r²SCAN+U+rVV10 run on hexagonal Cr2Tl3Cl9 [P63/mmc] finished: cell volume per atom = 24.9 A^3/atom
DFT (r2SCAN) run on monoclinic Al2Ga4Y3 [C2/m] finished: cell volume per atom = 21.2 A^3/atom
DFT (r2SCAN) run on cubic RhFr3H6 [Fm-3m] finished: cell volume per atom = 20.1 A^3/atom
DFT (r2SCAN) run on orthorhombic Pd2ZrSi2 [Cmc21] finished: cell volume per atom = 15.8 A^3/atom
r²SCAN+rVV10 run on monoclinic Pd2TaTe3 [P21/m] finished: cell volume per atom = 24.6 A^3/atom
r²SCAN+rVV10 run on monoclinic C4H5N3O2 [P21/c] finished: cell volume per atom = 9.5 A^3/atom [expt.: volume = 10.30 Å³/atom (294 K, diffraction)]
DFT (r2SCAN) run on tetragonal AgCu4Sr2As3 [P-4m2] finished: cell volume per atom = 18.7 A^3/atom
r²SCAN+rVV10 run on monoclinic Y4Sb2AsSe [P2/m] finished: cell volume per atom = 26.7 A^3/atom
r²SCAN+U run on orthorhombic VCe2RaO5 [Immm] finished: cell volume per atom = 15.6 A^3/atom
DFT (r2SCAN) run on monoclinic SnRhCa2Ge [C2/m] finished: cell volume per atom = 23.4 A^3/atom
r²SCAN+rVV10 run on monoclinic TaHf2Se6 [C2/m] finished: cell volume per atom = 24.6 A^3/atom
DFT (r2SCAN) run on monoclinic Np2LiNa3N6 [C2/m] finished: cell volume per atom = 13.5 A^3/atom
r²SCAN+U run on trigonal NpGaCaCl6 [P-31c] finished: cell volume per atom = 31.1 A^3/atom
DFT (r2SCAN) run on hexagonal Al2Ga6Ag [P-6m2] finished: cell volume per atom = 17.3 A^3/atom
r²SCAN+rVV10 run on orthorhombic Cu2KCsI4 [I222] finished: cell volume per atom = 40.0 A^3/atom
DFT (r2SCAN) run on orthorhombic Pu2NiTlS4 [Cmcm] finished: cell volume per atom = 23.6 A^3/atom